LiSrB3S6 (Cc): calculated and measured properties

Volume. Calculations give 20.58 Å³/atom with PBE+D3, 20.46 Å³/atom with r2SCAN+rVV10, 20.4 Å³/atom with PET-OMAD-S (machine-learned potential), 21.79 Å³/atom with GGA-PBE and 21.12 Å³/atom with r²SCAN. Measurements give 20.75 Å³/atom (diffraction).